First-principles data

Q: What does PBE0-1/3 give for rock-salt MgSe (space group Fm-3m) (-0.75% uniaxial strain along [111])?
A: The calculated band gap is 3.9 eV.
Experiment gives unstrained MgSe (zincblende, F-43m) a band gap of 4.0 eV.

Task: estimate the PBEsol+DMFT result for tetragonal iron disilicide (+1% [001] uniaxial strain).
Answer: calculated band gap 0.0 eV
In experiments on unstrained FeSi2 (Cmce), the band gap is 0.88 eV (thermal gap, extrapolated to 0 K, intrinsic resistivity).

Task: estimate the r²SCAN+rVV10 result for rhombohedral PbZnSeTe (space group R3m, rhombohedral) (constrained to the HgZnSeTe lattice).
Answer: calculated band gap 0.7 eV

Task: estimate the B1WC result for Ag2CdPbS4 (space group I-42m).
Answer: calculated band gap 0.3 eV

Task: estimate the HSE06 result for monoclinic SrGeNb2O8 (space group C2/m, monoclinic) ((001) biaxial strain, ε = -2%).
Answer: calculated band gap 5.6 eV

Q: What does evGW@r²SCAN give for CdMn2TiO6 (space group R3) (on the lattice of CdMn2SnO6)?
A: The calculated band gap is 3.1 eV.

Q: What does HSE06 give for trigonal MnNiPdO6 (manganese nickel palladium oxide) (space group P312, trigonal)?
A: The calculated band gap is 2.4 eV.

Task: estimate the N12 result for orthorhombic Ga5AlP4Bi2 (space group Pmm2, orthorhombic) (constrained to the Ga5AlP4Sb2 lattice).
Answer: calculated band gap 0.0 eV

Task: estimate the PBEsol result for rhombohedral PdNiF6 (palladium nickel fluoride) (space group R-3, rhombohedral) (under +1.5% shear between [0001] and [11-20]).
Answer: calculated band gap 0.7 eV

Q: What does HSE06 give for monoclinic Zn2SnSeS3 (space group Cm, monoclinic)?
A: The calculated band gap is 2.6 eV.

Q: What does HSE06 give for trigonal B3P2Sb (space group P3m1, trigonal) ((0001) biaxial strain, ε = -1.5%)?
A: The calculated band gap is 0.7 eV.

Q: What does PBEsol give for tetragonal LaRu2GeP (space group I4mm, tetragonal) ((001) biaxial strain, ε = +2%)?
A: The calculated band gap is 0.0 eV.

Task: estimate the evGW0@r²SCAN result for trigonal cesium bismuth bromide ((0001) biaxial strain, ε = +3%).
Answer: calculated band gap 4.4 eV
As measured, unstrained Cs3Bi2Br9 (trigonal layered perovskite derivative, P-3m1) has an optical gap of 2.6 eV (powder, UV-vis diffuse reflectance).

Q: What does revPBE0 give for RbCN (space group Pmmn)?
A: The calculated band gap is 7.9 eV.

Task: estimate the PBEsol result for orthorhombic CsKCaBrI3 (space group Imm2, orthorhombic) (constrained to the CsRbCaBrI3 lattice).
Answer: calculated band gap 3.7 eV

Q: What does HSE06 give for Li4HgP2 (space group R-3m)?
A: The calculated band gap is 1.1 eV.